TeSe2, atomically thin sheet; PBEsol; calculated widest gap near the Fermi level: 1.444 eV; calculated gap between filled and empty levels: 1.444 eV
ferroelectric lithium tantalate, sodium on the lithium site, on 1 of 8 sublattice sites; RS-DDH; calculated widest gap near the Fermi level: 5.708 eV; calculated gap between filled and empty levels: 5.708 eV [experiment: undoped LiTaO3 (R3c): band gap 4.64 eV (optical absorption edge)]
YMnGeO5 (space group P-1, no. 2), aluminum on the germanium site, on 1 of 4 sublattice sites; DD-r2SCANH; calculated widest gap near the Fermi level: 2.917 eV; calculated gap between filled and empty levels: 2.917 eV; net spin moment of the cell: 1 μB; largest spin moment on one atom: 3.458 μB
CdHg3Se4 (space group I-42m, no. 121), zinc on the cadmium site, on 1 of 4 sublattice sites; HSE06; calculated widest gap near the Fermi level: 0.227 eV; calculated gap between filled and empty levels: 0.227 eV